DFT-PBEsol predicts that Heusler DyPd₂In has an a-axis lattice constant of 6.693 Å, a volumetric mass density of 10.86 g/cc, a mean nearest-neighbour distance of 2.898 Å and a shortest nearest-neighbor distance of 2.898 Å. When it is measured, a = 6.72 Å.

DFT (r2SCAN) predicts that the (001) surface of SrMgGe3 (Cmcm) (8.1 Å film) (remark: doubtful: it includes the strain energy of another functional's geometry) has a surface energy σ of 0.7 J/m2.

M05-2X predicts that a neutral Te-site vacancy (V_Te) (site 3 of 4) in trigonal Cd2 Hg1 Se1 Te2 (P3m1) (36-atom simulation cell) has a calculated maximum gap around the Fermi energy of 3.343 eV and a calculated gap between the highest occupied and lowest unoccupied levels of 3.343 eV.

DFT (r2SCAN) predicts that a (110) slab of tetragonal Rh1 Zn8 (I4/mmm) (film 11.5 angstroms in thickness) has a calculated bandgap of 0.0 eV.

ωB97X predicts that Mg4Se3O (Pm-3m) has a calculated bandgap of 7.1 eV.

hybrid DFT (HSE06) gives a (001) slab of tetragonal H4 N2 Sr1 (I4₁/amd) (film 8.2 angstroms in thickness) a calculated bandgap of 3.5 eV.

HISS predicts that L10 NbIr has a DOS near EF (about ±0.4 eV) of 0.622 states/eV per atom.

r²SCAN+SOC gives the (101) surface of Sc3RhAu2 (P4/mmm) (9.4 Å film) (remark: doubtful) a DOS near EF (about ±0.2 eV) of 0.758 states/eV per atom.